Computed values

HSE06+D3 run on BiBr3 (No. 148) finished: theoretical smallest valence-to-conduction band gap at the same k-point = 3.655 eV, Hill shear modulus = 4.07 GPa, VRH-averaged elastic modulus E = 10.47 GPa, c11 = 21.46 GPa, c12 = 9.58 GPa, c13 = 2.62 GPa
rigid-ion Morse (force field) run on tetragonal CaTiO3 (I4/mcm), -4.5% biaxial strain in the (001) plane finished: volume = 10.7 Å³/atom; vs expt.: unstrained CaTiO3 (I4/mcm): volume = 11.76 Å³/atom (298 K, diffraction)